Within HSE06, Na$_{12}$In$_2$CuAgO$_8$ in Amm2 is found to have a calculated energy gap of 0.00 eV.
Within PBEsol, La$_3$Sc$_2$N$_5$ in C2/m (under biaxial strain of +0.5% in the (001) plane) is found to have a total energy per atom referenced to zero strain of 0.616 meV per atom and an average of the two in-plane principal stresses (tension taken as positive) of 1.406 GPa.
Within PBE, Ni$_4$AgCuSn$_2$ in P4/mmm (remark: doubtful) is found to have a cell length a of 4.223 Å, a cell parameter along the c axis of 6.352 Å and a largest Ni–ligand distance in the first coordination shell of 3.355 Å.
Within MACE-MPA-0 (machine-learned potential), Fe$_2$MnPt$_3$Ni$_2$ in Pmmm is found to have an E$_f$ of -0.19 eV per atom.
WP (tungsten monophosphide) in P$\bar{6}$m2 (under biaxial strain of +1.5% in the (0001) plane) was studied in PET-OMat-S (machine-learned potential), where its total energy per atom referenced to zero strain equals 7.785 meV per atom and its average of the two in-plane principal stresses (tension taken as positive) equals 5.585 GPa.
ScZrVMn in Pmmm (+6.75% shear, axes [100] and [010]) was studied in PBEsol (remark: not the ground state), where its total magnetic moment per atom equals 1.01 μ_B/atom.
NiAs-type NiTe in P63/mmc was studied in optB88-vdW, where its cell volume per atom equals 18.8 Å³ per atom. Experimentally, it has a volume of 18.15 Å³/atom (diffraction).
Within LDA, Ga$_5$AlP$_5$As in Cm (external pressure of 0.5 GPa) is found to have a largest As–ligand distance in the first coordination shell of 2.431 Å and a volumetric strain of -0.605 %.
Within PBE+U, Na$_2$MnOF$_4$ in Cmc2$_1$ is found to have a maximum spin magnetic moment on a single atom of 3.000 μB.
Within PET-OMAD-S+D3(BJ) (machine-learned potential), trigonal tellurium in P3$_2$21 (uniaxial strain ε = -0.8% along [11$\bar{2}$0]) (remark: doubtful; without LO-TO splitting) is found to have a highest-frequency Γ mode without LO–TO splitting of 107 cm⁻¹. Experiment gives unstrained Te (P3221) a highest zone-centre phonon of 141 cm⁻¹ (Raman at room temperature).
CoPd$_2$Ni in Cm was studied in EAM (force field), where its cell volume per atom equals 13.1 Å³ per atom.
Within PBE, GePdO$_2$ in Imma is found to have an E$_f$ of -0.75 eV per atom.
SnSiC2 in P3m1 was studied in LDA, where its electron effective mass equals 0.38 m0.
ScGa2AlN4 in Pm was studied in LDA, where its cell volume per atom equals 11.6 Å³ per atom.
Within rev-vdW-DF2, a sheet of CdPbO2 (+1% biaxial strain in its plane) is found to have an ionisation energy of 4.13 eV.
A 2D sheet of WMoSe$_4$ (uniaxial Δa/a$_0$ = +2.4%, with a the shortest lattice vector) was studied in PBEsol, where its transverse in-plane strain ε$_{trans}$ equals -0.491 %.